Calculated properties

Ta7Mo in Cmmm by r²SCAN+rVV10, for the best-conducting or the mean polarisation (remark: above a zero of ε1 at 2.09 eV that is too damped to count) → lowest plasmon energy ħω_p (highest-conductivity or averaged polarization) 22.35 eV
CdBe4Te5 in I-4m2 by DFT (r2SCAN) → r2SCAN-BTE κl ∥ a at room temperature 13.88 W/(m K), phonon thermal conductivity along b at room temperature from r²SCAN Boltzmann transport calculations 13.88 W/(m K), c-axis lattice thermal conductivity at room temperature from the Boltzmann transport equation with r2SCAN 5.32 W/(m K), phonon MFP at 50% of cumulative κL at room temperature from the Boltzmann transport equation with r2SCAN 55.4 nm, isotope-pure κph at room temperature, averaged over directions (BTE, r2SCAN) 12.04 W/(m K), proportion of heat-carrying phonon scattering due to four-phonon interactions in an r2SCAN BTE calculation at room temperature 9.6 %
SrGeSe2 in P21/c by r²SCAN+rVV10 → formation energy -1.29 eV/atom
La4Mg3Rh2 in P2/m by DFT (r2SCAN) → shear elastic modulus 20 GPa, E 52 GPa
AgCuHgSiTe4 in I-4 by DFT (r2SCAN) → ρ 6.36 g/cm³, decomposition energy ΔEd (compound minus competing phases) -1 meV per atom, cohesive energy 2.77 eV/atom
orthorhombic gadolinium scandate, temperature: 300 by hybrid DFT (HSE06) (remark: without scattering by spins) → largest principal value of the lattice thermal conductivity tensor at room temperature (HSE06, phonon BTE) 4.09 W/(m K), orientation-averaged phonon thermal conductivity at room temperature excluding phonon-isotope scattering (BTE with the HSE06 hybrid functional) 3.73 W/(m K), lattice thermal conductivity along the a axis at room temperature from the Boltzmann transport equation with HSE06 3.60 W/(m K), κph,b (300 K, HSE06 BTE) 3.43 W/(m K), c-axis lattice thermal conductivity at room temperature from the Boltzmann transport equation with HSE06 4.09 W/(m K); vs expt.: thermal conductivity 3.5 W/(m K) (350 K, 3-omega)
PdAuTe4 in P2/m by r²SCAN, with independent particles → film k at 193 nm 1.48, thin-film refractive index (n) at λ = 193 nm 1.46
ordered ZrGe0.5Si1.5 in Pmmn by phonons alone in r²SCAN, at 300 K → electron mean free path λ at room temperature (r2SCAN, with any SOC correction) 14.1 nm, r2SCAN electron-phonon resistivity at room temperature, SOC-corrected where applicable 18.75 uOhm cm
Ba5Ir6O18 in Im-3 by DFT (r2SCAN) → average volume per atom 14.5 A^3/atom
GeSi3O8 in P3221, (20-21) surface by DFT (r2SCAN) → surface formation energy 1.60 J/m^2
K2Sn(BO3)2 in R-3m by DFT (r2SCAN) → net spin moment 0.00 μB per atom
FeB-type titanium monosilicide in Pnma by DFT (r2SCAN) → electron-phonon resistivity at 300 K 20.9 uOhm cm; vs expt.: resistivity 61 μΩ cm (B27)
Cs3BAs2 in C2/c by hybrid DFT (HSE06) → formation energy -0.42 eV/atom
Sr2SCl2 in R-3m, temperature: 300 by Boltzmann equation in the hybrid HSE06+D3 → average κL at room temperature (HSE06, BTE) 3.48 W/(m K), κL along the lowest-κ direction at room temperature (HSE06, BTE) 1.30 W/(m K), ratio of κL along the most conductive direction to that along the least conductive at room temperature (Boltzmann transport, HSE06) 3.52, average fractional linewidth Γ/ω at room temperature from the HSE06 phonon BTE 2.02 %, off-diagonal fraction κOD/κL at room temperature from phonon Boltzmann transport at the HSE06 level 3.19 %
β-MoB in Cmcm, (010) surface by r²SCAN+rVV10 → E_vac − EF 4.68 eV
Mg3SeS2 in Cc, atoms: as cut by DD-RSH-CAM → theoretical band gap energy Eg from DD-RSH-CAM 5.08 eV
ordered HgSe0.25S0.75 in Pmn21 by r²SCAN+rVV10 → net spin moment 0.00 μB per atom
monoclinic hafnium dioxide(11-1) by DFT (r2SCAN) → valence band maximum below the vacuum level 6.83 eV
RhBO3 in R-3c by PBE0, of the electrons alone, at long wavelengths → birefringence 0.087, index of refraction (n) 2.275
HfTe4 in P4/mcc by optB86b-vdW → net spin moment 0.00 μB per atom
KSrAg2Te4 in I4mm by hybrid DFT (HSE06) → net spin moment 0.00 μB per atom
irarsite (IrAsS) in P213 by r²SCAN+rVV10 → formation energy -0.71 eV/atom
Ba3Ga3N5(100) in C2/c by DFT (r2SCAN) → surface formation energy 0.62 J/m^2
Sc2O2Se in P-3m1 by hybrid DFT (HSE06) → theoretical direct gap Eg^dir 2.92 eV, theoretical energy gap including spin-orbit interaction 1.95 eV